First-principles data

| Compound | Symmetry | Case | Theory | Remark | Result | observed |
|---|---|---|---|---|---|---|
| MoN (molybdenum mononitride) | P6_3/mmc | - | DFT-PBEsol | - | density of states N(E) averaged over approximately EF ± 0.2 eV 0.381 states/eV per atom; Voigt–Reuss–Hill shear modulus 232.8 GPa; VRH-averaged elastic modulus E 580.6 GPa; energy per atom referenced to the P63mc structure 10.65 meV atom⁻¹; Poisson's ratio (Voigt–Reuss–Hill average) 0.247; vL (polycrystal) 8.630 km s⁻¹ | MoN (P63mc): shear modulus = 190 GPa (ultrasonic sound velocities) |
| BaNb2O6Sr | Fm-3m | - | DFT-PBE | - | bulk elastic modulus 172 GPa | - |
| CrNbCSi | R3m | - | DFT (r2SCAN) | - | density of states N(E) averaged over approximately EF ± 0.2 eV 0.425 states/eV per atom; average band velocity magnitude at EF 4.551 10⁵ m/s; DOS spin polarization near EF -14.70 %; highest spin moment of any atom 2.063 μB | - |
| beta-tin | - | - | DFT-PBEsol | - | mean atomic volume 26.7 A^3/atom | volume = 27.05 Å³/atom (diffraction) |
| BaCl2O2Zr | P4mm | P = 16 GPa | DFT-PBE | - | calculated electronic band gap 2.32 eV | - |
| VCoSi | F-43m | +2% biaxial strain in the (001) plane | DFT (r2SCAN) | without LO-TO splitting | highest phonon wavenumber at q = 0 (without LO–TO splitting) 375 cm^-1 | - |
| BiKO6Pb2 | I-42m | - | DFT-PBEsol | - | CBM effective mass 2.41 m0 | - |
| NbO8Ti2Zr | P-1 | - | SevenNet-0 (machine-learned potential) | - | wavenumber of the lowest-lying optical phonon at the Brillouin zone centre (negative if imaginary) -108.8 cm^-1 | - |
| CrO2Pt | C2/m | +1.5% strain applied along the [001] axis | DFT-PBE | - | distance from chromium to the furthest atom in its first coordination sphere 1.988 Å; average strain perpendicular to the loading direction -0.546 % | - |
| Co3S2Sn2 | R-3m | - | LAK | - | net spin moment 0.44 μB/atom | net moment = 0.129 μB/atom (roughly, at 2 K, by SQUID magnetometry, on a single crystal) |
| Bi2CaMg2 | P-3m1 | - | GW (G0W0 from PBE) | - | calculated electronic band gap 1.11 eV | - |
| FeNi | R-3m | (0001) plane strained biaxially by -0.8% | DFT-PBE | - | net spin moment 1.59 μB/atom | unstrained Fe0.5Ni0.5 (alloy, Fm-3m): saturation moment per atom = 1.65 μB (magnetisation) |
| Br2Ni2OS | Pmm2 | - | rev-vdW-DF2 | - | mean atomic volume 18.5 A^3/atom | - |
| rock-salt cadmium telluride | Fm-3m | -4.5% biaxial strain in (001), no Poisson relaxation | DFT (r2SCAN) | - | average nearest-neighbor distance 2.905 Å; shortest center-to-vertex distance in the Te coordination polyhedron 2.905 Å; distance from tellurium to the furthest atom in its first coordination sphere 3.042 Å | - |
| ordered GeSe0.25S0.75 | Pm | - | PBE0 | doubtful: it includes the strain energy of another functional's geometry | ΔE vs. R3m order 0.424 meV atom⁻¹ | - |
| C4GeSnTa4 | P3m1 | - | DFT (LDA) | doubtful: it includes the strain energy of another functional's geometry | enthalpy of formation 0.20 eV atom⁻¹ | - |
| InAlO3 | R-3c | - | MACE-MPA-0 (machine-learned potential) | - | c44 77.74 GPa; Poisson's ratio (Voigt–Reuss–Hill average) 0.371; vL (polycrystal) 6.276 km s⁻¹; transverse acoustic velocity vT in polycrystalline form 2.844 km s⁻¹; elastic-constant Debye temperature TD 439.4 K | - |
| C2SiZr | P3m1 | - | DFT-PBEsol | - | enthalpy of formation -0.01 eV atom⁻¹ | - |
| CFe8N | Fm-3m | - | hybrid DFT (HSE06) | - | highest spin moment of any atom 3.222 μB | - |
| CaHg5 | P6/mmm | - | DFT-PBEsol | - | mean atomic volume 25.3 A^3/atom | - |
| In2K2O7V2 | P1 | - | PBE+U | - | unit-cell parameter a 5.468 Å; unit cell dimension b 5.470 Å; c lattice constant 7.254 Å | - |
| AlO6Sc2Y | P4/mmm | - | MACE-MPA-0 (machine-learned potential) | - | mean atomic volume 13.2 A^3/atom | - |
| IrCoSi2 | P21 | - | PET-OMat-S (machine-learned potential) | - | mean atomic volume 12.3 A^3/atom | - |
| ordered MoSe1.5Te0.5 | Imm2 | - | vdW-DF2 | doubtful | CBM effective mass 0.56 m0 | - |